Calculated properties

Crystal & Space group & Case & lab value & Theory & Calculated smallest direct gap [eV] \\
\hline
PbCaSb$_4$O$_{12}$ & P$\bar{3}$1m, trigonal & +2% strain along the [1$\bar{1}$00] axis, no transverse cell relaxation & - & DFT (LDA) & 2.499 \\
Sc7AlN8 & C2/m & - & - & r²SCAN0 & 3.190 \\
Na3SbS4 & I-43m & - & - & DFT-PBEsol & 1.830 \\
AlN (aluminum nitride) & Fm$\bar{3}$m, cubic & +2% strain applied along the [111] axis & AlN (F-43m): smallest direct gap 5.93 eV (film, spectroscopic ellipsometry) & revTPSS & 5.250 \\
ordered Sc$_{0.75}$Ga$_{0.25}$N & Pmmm, orthorhombic & - & - & GW (G0W0 from PBE) & 1.235 \\
ScInGa$_2$O$_6$ & R3, rhombohedral & +1.5% (0001) biaxial strain, out-of-plane dimension fixed & - & DFT-PBEsol & 2.708 \\
Ruddlesden-Popper Ba2SnO4 & I4/mmm & -1.5% biaxial strain in the (001) plane & - & HSE06@PBE & 4.782 \\
PbAl$_2$ZrO$_6$ & I$\bar{4}$2m, tetragonal & - & - & PBE0 & 4.695 \\